BaPd2O3 in I4_1/amd | r2SCAN (remark: without LO-TO splitting) | highest zone-center phonon: 656 cm-1
Y2HfO5 in Pnma | r2SCAN (remark: without LO-TO splitting) | highest zone-center phonon: 752 cm-1
tetragonal Rb2KScF6 | r2SCAN (remark: without LO-TO splitting) | highest zone-center phonon: 507 cm-1 [experiment: highest zone-centre phonon 506 cm⁻¹ (Raman scattering)]
K2ZnSi2O6 in C2221 | r2SCAN (remark: without LO-TO splitting) | highest zone-center phonon: 1041 cm-1
LaTaO4 in P2/c | r2SCAN (remark: without LO-TO splitting) | highest zone-center phonon: 793 cm-1 [experiment: LaTaO4 (P21/c): highest zone-centre phonon 832 cm⁻¹ (polycrystal, 97.5% dense, infrared reflectivity fit)]
Ca6VN5 in P6_3/mcm | r2SCAN (remark: without LO-TO splitting) | highest zone-center phonon: 785 cm-1
Ag4HfF10 in I4/m | r2SCAN (remark: has imaginary modes; without LO-TO splitting) | highest zone-center phonon: 526 cm-1
Bi2CoRuO8 in Cmmm | r2SCAN+U (remark: without LO-TO splitting) | highest zone-center phonon: 643 cm-1